PET-OMAD-S (machine-learned potential) gives Ba2AgIn7 (space group No. 115) an average volume per atom of 28.3 Å3/atom.
HSE06 predicts that Ba2OTe (space group No. 129) ((001) biaxial strain, ε = -3%) has an average volume per atom of 30.6 Å3/atom. In the lab, unstrained Ba2OTe (P4/nmm) shows a volume of 31.49 Å³/atom (200 K, diffraction).